Calculated properties

- Sr2Pt3Zn4In [C222]: HISS average DOS within approximately ±0.4 eV of the Fermi level 0.301 states/eV per atom
- Fe7Pt [Im-3m, #229]: PBEsol+DMFT maximum long-time d-shell magnetic moment in the paramagnetic phase 2.280 Bohr magnetons, max. d-shell μ_inst 2.606 Bohr magnetons
- MgAu7Al2 [Fmmm, #69], Li(Au) (11-fold site), 1-in-21 replacement: PBEsol substitution energy -0.17 eV
- Ti3Zn2O, (001) film, ca. 8 Å thick, in the ordered crystal's own setting, outermost Ti sites occupied by Zr: HSE06 average DOS within approximately ±0.2 eV of the Fermi level 0.406 states/eV per atom
- Y2Pd4Sn [R-3m, #166], (10-11) facet, film 7.7 angstroms in thickness: WC (remark: doubtful: it includes the strain energy of another functional's geometry) surface formation energy 1.43 J/m2
- In2Al2N3P [P3m1, #156], P(In)^{0} (4-fold site), calculated in a cell of 32 atoms: r2SCAN avg. 1NN radial relaxation around the defect (+ outward, − inward) 0.145 Å, largest atomic shift in the host crystal 0.490 Å
- Nb3SBr7 [P3m1, #156], sheet, 2-layer: r²SCAN+D3(BJ) theoretical minimum direct energy gap 0.152 eV
- BaCaAsF [P4/nmm, #129]: HSE06 enthalpy of formation -2.28 eV per atom
- Ta2Au [Fmmm, #69]: r²SCAN+SOC average DOS within approximately ±0.4 eV of the Fermi level 0.621 states/eV per atom
- Hf6MnAsP [P-6, #174]: MS-B86bl average DOS within approximately ±0.4 eV of the Fermi level 0.742 states/eV per atom, spin polarisation of the electronic states near the Fermi level 0.65 %, highest spin magnetic moment among all atomic sites 1.340 Bohr magnetons
- CdZnSSe [Pm, #6], (010) facet, film 10.1 angstroms in thickness: HSE06 E_vac − E_VBM 6.44 eV
- 4H-stannic sulfide, substitutional erbium on the tin site, site fraction 1/8: rVV10 (remark: doubtful) theoretical widest DOS gap near the Fermi level EF 0.339 eV; vs experiment: undoped SnS2 (4-layer polytype, P63mc): band gap = 2.22 eV (optical absorption)
- NbNi2Te2Se [P2_1/m, #11], sheet, 1-layer slab: PBEsol+DMFT theoretical bandgap 0.00 eV
- RbSrCl3 [Pnma, #62], (001) facet, film 7.6 angstroms in thickness: PBEsol electron affinity 2.02 eV
- NbW3S4Te4 [Pm, #6], Fe(W) (next to 1 S), 1-in-6 replacement: HSE06 average DOS within approximately ±0.4 eV of the Fermi level 0.190 states/eV per atom, spin polarisation of the electronic states near the Fermi level 23.37 %, total magnetic moment per cell 1.134 Bohr magnetons, highest spin magnetic moment among all atomic sites 3.052 Bohr magnetons
- SrRh2P2 [P3_221, #154], Fe(Rh) (site 2 of 2), 1-in-12 replacement: PET-OMat-S (machine-learned potential) substitution energy 0.49 eV
- beta-tungsten, (110) facet, film 8.0 angstroms in thickness: MACE-MPA-0 (machine-learned potential) surface formation energy 3.44 J/m2; vs experiment: W (Im-3m): mean surface energy = 2.8 J/m² (solid-vapor surface)
- EuFe4P12 [Im-3], neutral O interstitial, 34-atom cell, from the pure elements: PBEsol E_form -0.10 eV
- Pb2HgSnTeSe3 [Pm, #6]: HSE06 (remark: doubtful: the cells may differ in a second way, such as a distortion that only some of them made, so their differences needn't come from the stated change) theoretical bandgap 0.00 eV
- CrRh3 [Pm-3m], As substituting for Rh, 1 in 24: GAM (remark: doubtful: it includes the strain energy of another functional's geometry) substitution energy -0.92 eV
- Pd5S2 [P-1, #2], V(S)^{0}, S-rich limit, 28-atom supercell: HSE06 (remark: doubtful: it includes the strain energy of another functional's geometry) E_form 1.63 eV
- Mg2CdZn2Se5 [Imm2, #44]: r2SCAN theoretical widest DOS gap near the Fermi level EF 1.961 eV, theoretical energy gap between occupied and unoccupied states 1.961 eV
- Ca4Al2N [I4_1/amd, #141], (110) facet, film 8.5 angstroms in thickness: r²SCAN+D3(BJ)-ATM work function φ 2.74 eV
- Mg2RuH6 [Fm-3m, #225], (111) facet, film 11.4 angstroms in thickness: PBEsol E_vac − E_VBM 5.32 eV